Calculated properties

| crystal | symmetry | case | functional | remark | result | expt. |
|---|---|---|---|---|---|---|
| Li2HCl | R-3m | - | MACE-MPA-0 (machine-learned potential) | - | energy of formation -1.08 eV per atom | - |
| In2H2ClF3 | Fmmm, #69 | - | DFT (PBEsol) | - | highest zone-centre vibration of the computed cell 1691 cm⁻¹ | - |
| Nb2O5 (niobium(V) oxide) | Pbam, #55 | nitrogen atom occupying an oxygen lattice site (site 2 of 3), on 1 of 20 sublattice sites | HSE06@PBE | - | calculated gap between filled and empty levels 1.933 eV; net spin moment of the cell 1 μB; largest spin moment on one atom 0.244 μB | - |
| Be12Pt | I4/mmm | neutral Be vacancy (site 1 of 3), 52-atom cell, Pt-rich | MACE-MPA-0 (machine-learned potential) | - | defect formation energy 0.30 eV | - |
| HfZrSe4 | C2/m | sheet, 1 layer | HSE06 hybrid DFT | - | calculated band gap 1.06 eV | - |
| A-type gadolinia | - | (0001) slab, thickness t = 17.9 Å | DFT (PBE) | - | largest spin moment on one atom 6.772 μB | - |
| MgZnO2 | R-3m | (11-20) surface, 9.1 Å film | DFT-LDA | - | electron affinity 4.28 eV | - |
| SnSi2 | P-3m1 | (11-20) surface, 6.2 Å film, hydrogen-capped | DFT (PBE) | - | distance between the film's outermost nuclei other than H 4.287 Å; shortest distance between two atoms other than H 2.358 Å | - |
| tetragonal germania | - | neutral oxygen vacancy, periodic cell with 24 atoms | HSE06@PBE | - | calculated widest gap near the Fermi level 2.171 eV; calculated gap between filled and empty levels 2.171 eV | undoped GeO2 (rutile, P42/mnm): band gap 4.68 eV (10 K, optical absorption) |
| In2GaP2Bi | P3m1 | - | vdW-DF-cx | - | density of states within about 0.4 eV of the Fermi level 0.058 states/eV per atom | - |
| ordered Ga0.875Al0.125P0.375As0.625 | Pm, #6 | - | DFT (PBE) | doubtful: it includes the strain energy of another functional's geometry | energy of formation -0.38 eV per atom | - |
| hexagonal zinc telluride | P6_3mc, #186 | (11-20) slab, thickness t = 8.6 Å | HSE06@PBE | - | calculated smallest direct gap 2.976 eV | ZnTe (P63mc): optical gap 3.13 eV (nanostructure, 1.5 nm, (11-20) face, UV-Vis absorption) |
| ordered Sc0.5Ga0.5N | Pmmn, #59 | (010) slab, thickness t = 9.0 Å | DFT (PBEsol) | - | ionization potential 4.27 eV | - |
| ordered Hf0.75Zr0.25S1.25Se0.75 | Pm, #6 | - | PET-MAD-S 1.6+D3(BJ) (machine-learned potential) | - | energy of formation -1.77 eV per atom | - |
| Fe5CoNi2 | Cmm2, #35 | (010) slab, thickness t = 7.7 Å | MACE-MPA-0 (machine-learned potential) | - | surface energy 2.34 J/m² | - |
| ordered Sn0.5Si0.5O2 | P-42_1m, #113 | (100) slab, thickness t = 8.9 Å | PBE+D3 | - | calculated smallest direct gap 1.845 eV | - |